DFT results

We ran r2SCAN on rhombohedral Zn₃Ca₂STe₄ (space group R3m) (remark: without LO-TO splitting) and found that its highest optical phonon frequency at Γ is 297 cm⁻¹.
We ran GFN1-xTB (tight binding) on hexagonal ordered Si₀.₅Ge₀.₅ (space group P6₃mc) ((101̄0) in-plane biaxial strain of -0.5%) (remark: without LO-TO splitting) and found that its highest optical phonon frequency at Γ is 337 cm⁻¹. In the lab, Si0.5Ge0.5 (diamond-type random alloy, Fd-3m) shows a highest zone-centre phonon of 490 cm⁻¹ (film, 300 K, Raman scattering).
When trigonal Ga₂AgNi₂ (space group P3̄m1) is calculated with r2SCAN (remark: without LO-TO splitting), the highest optical phonon frequency at Γ is 266 cm⁻¹.
When hexagonal YFrTe₂ (space group P6₃/mmc) is calculated with PBEsol (remark: without LO-TO splitting), the highest optical phonon frequency at Γ is 187 cm⁻¹.
We ran HSE06 on rhombohedral Fe₂AgIO₆ (space group R3) (remark: without LO-TO splitting) and found that its highest optical phonon frequency at Γ is 723 cm⁻¹.
When Al4LaY (space group F-43m) is calculated with HSEsol (remark: without LO-TO splitting), the highest optical phonon frequency at Γ is 364 cm⁻¹.
We ran PBEsol on cubic BiAuBa₂ (space group Fm3̄m) (remark: without LO-TO splitting) and found that its highest optical phonon frequency at Γ is 86 cm⁻¹.
We ran r2SCAN on Lu2Si2Se7 (space group C2/m) (remark: without LO-TO splitting) and found that its highest optical phonon frequency at Γ is 428 cm⁻¹.
We ran r2SCAN on rhombohedral Cd₅S₂Se₂Te (space group R3m) (remark: without LO-TO splitting) and found that its highest optical phonon frequency at Γ is 285 cm⁻¹.
We ran PBEsol on β-MoB (space group Cmcm) (+2.4% biaxial strain in the (100) plane) (remark: without LO-TO splitting) and found that its highest optical phonon frequency at Γ is 647 cm⁻¹.
When cubic PtMoTi₂ (space group Fm3̄m) (in the Hf₂MoPt lattice) is calculated with SevenNet-l3i5 (machine-learned potential) (remark: without LO-TO splitting), the highest optical phonon frequency at Γ is 164 cm⁻¹.
When rhombohedral In₂CO (space group R3̄m) is calculated with PBEsol (remark: without LO-TO splitting), the highest optical phonon frequency at Γ is 526 cm⁻¹.